r2SCAN+rVV10 predicts that Bi2 Ca2 Te5 (No. 164) has a bulk modulus of 32 GPa.
r2SCAN predicts that Sr3LaO4 (C2/m) has a bulk modulus of 102 GPa.
r2SCAN predicts that Mg1 Ni4 Ti3 (No. 166) has a bulk modulus of 144 GPa.
r2SCAN predicts that B1 Ba3 O12 P3 (No. 73) has a bulk modulus of 66 GPa.
r2SCAN+D4 predicts that bismuth diselenide (BiSe2) (No. 166) has a bulk modulus of 39 GPa.
r2SCAN gives LiCaP (Pnma) a bulk modulus of 51 GPa.
r2SCAN gives Co1 In8 O32 V7 (No. 42) a bulk modulus of 87 GPa.
r2SCAN predicts that Ba2 In3 Pt1 (No. 8) has a bulk modulus of 38 GPa.
r2SCAN gives Ti2ZnC MAX phase a bulk modulus of 133 GPa.
r2SCAN gives Al2 Ge2 La1 (No. 164) a bulk modulus of 73 GPa.
r2SCAN predicts that Be12 Mo1 (No. 139) has a bulk modulus of 144 GPa.
r2SCAN gives Lu2 Mo1 Tc3 (No. 194) a bulk modulus of 182 GPa.
r2SCAN+rVV10 predicts that chromium tetraboride (CrB4) (No. 58) has a bulk modulus of 285 GPa. In experiments on it, the bulk modulus is 230 GPa (powder, high-pressure X-ray diffraction).
r2SCAN predicts that olivine-type Cd2GeO4 (Pnma) has a bulk modulus of 116 GPa.
r2SCAN+D4 predicts that Nb2 S1 Se2 (No. 11) has a bulk modulus of 83 GPa.
r2SCAN predicts that Er1 Tl2 (No. 65) has a bulk modulus of 59 GPa.